{"compound": "HfIr", "space_group": "P4/mmm", "method": "r2SCAN", "magnetic moment [Bohr magnetons per atom]": 0.00}
{"compound": "SrBe2F6", "space_group": "I4/mcm", "method": "HSE06", "calculated minimum direct band gap [eV]": 9.78, "crystal density [g/cm3]": 3.26, "decomposition energy ΔEd (compound minus competing phases) [meV atom⁻¹]": 67}
{"compound": "H5NaO3", "space_group": "Cm", "method": "a learned potential, which relaxed it where DFT didn't", "relaxed volume (MLIP only) [Å^3/atom]": 9.44, "MLIP formation energy of the MLIP-relaxed structure [eV per atom]": -1.256, "energy above hull after MLIP-only relaxation [meV atom⁻¹]": 18}
{"compound": "AlAs2Cs2Na", "space_group": "Ibam", "method": "PBE", "crystal density [g/cm3]": 3.96, "atomization energy per atom [eV per atom]": 2.55}
{"compound": "FNaNiO4S", "space_group": "C2/c", "method": "r2SCAN+U", "spin polarisation of the current along its most favourable direction [%]": 0.0, "maximum altermagnetic splitting ΔE_max [eV]": 0.00, "mean altermagnetic spin-splitting energy ⟨ΔE⟩ [eV]": 0.000, "stabilization energy of the best altermagnetic state over the best non-altermagnetic state [meV per magnetic atom]": -1.8}
{"compound": "H7IrNa2", "space_group": "Cmcm", "system": "species: H2", "method": "r2SCAN", "average H2 desorption energy for complete release [eV per molecule]": 1.05, "relative mass loss Δm/m0 on full H2 removal [%]": 2.88}
{"compound": "Al2W7", "space_group": "I4/mmm", "system": "no spin", "method": "r2SCAN", "heat of formation [eV per atom]": 0.10}
{"compound": "C2NbTi", "space_group": "R-3m", "method": "r2SCAN", "cell volume per atom [Å^3/atom]": 10.7}
{"compound": "rhombohedral CoLa2MnO6", "method": "r2SCAN+U fit to orders, Monte Carlo", "Curie point from a fit to magnetic orderings [K]": 241, "experiment": "CoLa2MnO6 (double perovskite, P21/c): Curie temperature 230 K"}
{"compound": "Li2MnSiO4", "space_group": "I-42m", "method": "r2SCAN+U", "heat of formation [eV per atom]": -2.62}
{"compound": "LiSrNbO4", "space_group": "I-4", "method": "PBE", "heat of formation [eV per atom]": -2.71}
{"compound": "ILi2O7V", "space_group": "P-1", "method": "r2SCAN+U", "heat of formation [eV per atom]": -1.56}
{"compound": "chalcopyrite CuAlSe2", "space_group": "I-42d", "method": "HSE06", "calculated minimum direct band gap [eV]": 2.28, "crystal density [g/cm3]": 4.70, "decomposition energy ΔEd (compound minus competing phases) [meV atom⁻¹]": -96, "experiment": "band gap 2.6 eV, density 4.7 g/cm³ (chalcopyrite)"}
{"compound": "B3O6Sc", "space_group": "C2", "method": "r2SCAN", "heat of formation [eV per atom]": -2.88}
{"compound": "BiFO", "space_group": "Pnma", "method": "HSE06", "cell volume per atom [Å^3/atom]": 14.9, "experiment": "BiFO (P4/nmm): volume 14.66 Å³/atom (diffraction)"}
{"compound": "AsLiNa2", "space_group": "P6_3/mmc", "method": "r2SCAN+rVV10", "cell volume per atom [Å^3/atom]": 21.2}
{"compound": "Rb2MoSCl4", "space_group": "C2/m", "method": "r2SCAN+U+rVV10", "remark": "the magnetic order is undecided", "maximum magnetic moment on an individual atom [μ_B]": 1.60, "saturation magnetization [T]": 0.00, "ferromagnetic stabilization energy relative to the lowest competing magnetic order [meV per magnetic atom]": -1}
{"compound": "CrLuSe3", "space_group": "R3c", "method": "r2SCAN+rVV10", "crystal density [g/cm3]": 6.68, "decomposition energy ΔEd (compound minus competing phases) [meV atom⁻¹]": 105, "atomization energy per atom [eV per atom]": 4.65}
{"compound": "B3O6Y", "space_group": "R3", "method": "r2SCAN", "cell volume per atom [Å^3/atom]": 8.1}
{"compound": "Mn3RhIr4", "space_group": "Cmmm", "system": "transition: Curie", "method": "PBE force theorem", "θCW (magnetic force theorem) [K]": -417, "magnon bandwidth W (force theorem) [meV]": 299, "force-theorem spin wave stiffness coefficient [meV Å²]": 1583}
{"compound": "Ba3O9SrTa2", "space_group": "P-3m1", "method": "r2SCAN", "shear modulus [GPa]": 60, "Young's modulus [GPa]": 152}
{"compound": "ILiMnO6", "space_group": "P312", "method": "r2SCAN", "cell volume per atom [Å^3/atom]": 11.1}
{"compound": "La2GeBr2", "space_group": "R-3m", "method": "rev-vdW-DF2", "cell volume per atom [Å^3/atom]": 33.2}
{"compound": "GaAl2P3", "space_group": "P-4m2", "system": "temperature: 300, doping: 20", "method": "r2SCAN with spin-orbit coupling", "transport effective mass of electrons for n = 10²⁰ cm⁻³ at 300 K [m_e]": 0.41, "(S²σ)_max for electron doping (CRTA, τ = 10 fs, T = 300 K) [μW/(cm K²)]": 8.5, "best-axis power factor S²σ at optimal electron doping at 300 K for a relaxation time of 10 fs [μW/(cm K²)]": 9.3, "hole conductivity effective mass m*c (p = 10²⁰ cm⁻³, T = 300 K) [m_e]": 0.71, "peak thermoelectric power factor (PF) for holes at 300 K with a constant relaxation time of 10 fs [μW/(cm K²)]": 13.5, "(S²σ)_max for hole doping along the highest-PF axis (CRTA, τ = 10 fs, T = 300 K) [μW/(cm K²)]": 15.9}